DFT results

- rock-salt CaS, [001] axis strained uniaxially by +2%: PET-OMAD-S (machine-learned potential) atomic volume 22.6 Å3/atom [experiment: unstrained CaS (Fm-3m): volume = 23.03 Å³/atom (diffraction)]
- MgZnO2 [Pmn21]: MACE-MPA-0 (machine-learned potential) atomic volume 12.3 Å3/atom
- Ga3PAs2 [P3m1]: PET-MAD-S 1.6 (machine-learned potential) atomic volume 21.9 Å3/atom
- orthorhombic NbFe [Cmmm, orthorhombic]: DFT-PBEsol (remark: not the ground state) atomic volume 14.1 Å3/atom
- HfPtS2Te2 [Pm], +2% biaxial strain in the (001) plane: rev-vdW-DF2 atomic volume 24.5 Å3/atom
- Co2Al [P-3m1]: DFT (r2SCAN) atomic volume 11.5 Å3/atom
- cubic BaTiO₃, [111] axis strained uniaxially by -3%: DFT (LDA) atomic volume 12.1 Å3/atom [experiment: unstrained BaTiO3 (Pm-3m): volume = 12.86 Å³/atom (diffraction)]
- monoclinic Co₂Pt₂PdNi [C2/m, monoclinic], under an applied pressure of 3 GPa: SevenNet-0 (machine-learned potential) atomic volume 13.3 Å3/atom
- NaI [Fm-3m], +1.6% biaxial strain in the (110) plane: DFT (LDA) atomic volume 31.1 Å3/atom [experiment: unstrained NaI (Fm-3m): volume = 33.90 Å³/atom (diffraction)]
- rhombohedral Hf₂Zr₂C₃N [R3̄m, rhombohedral], +2.4% equibiaxial strain in (0001): DFT-PBEsol atomic volume 12.7 Å3/atom
- tetragonal In₂GaAlN₄ [P4̄m2, tetragonal]: SCAN atomic volume 13.0 Å3/atom
- orthorhombic Ni₂GeSi [Pmc2₁, orthorhombic], +1.2% equibiaxial strain in (001): DFT-PBEsol atomic volume 12.7 Å3/atom
- T-La₂CuO₄ [I4/mmm, tetragonal], +2.4% equibiaxial strain in (110): PET-MAD-S 1.6 (machine-learned potential) atomic volume 13.7 Å3/atom [experiment: unstrained La2CuO4 (Cmce): volume = 13.63 Å³/atom (diffraction)]
- trigonal TiO₂ [P3₂21, trigonal], +0.8% equibiaxial strain in (0001): DFT (r2SCAN) atomic volume 19.8 Å3/atom [experiment: unstrained TiO2 (P42/mnm): volume = 10.38 Å³/atom (diffraction)]
- hexagonal MnFeGe [P6₃/mmc, hexagonal], +1% equibiaxial strain in (0001): DFT-PBEsol atomic volume 11.9 Å3/atom
- cubic Co₂SiO₄ [Fd3̄m, cubic]: rigid-ion Morse (force field) atomic volume 9.7 Å3/atom [experiment: Co2SiO4 (Pnma): volume = 10.56 Å³/atom (diffraction)]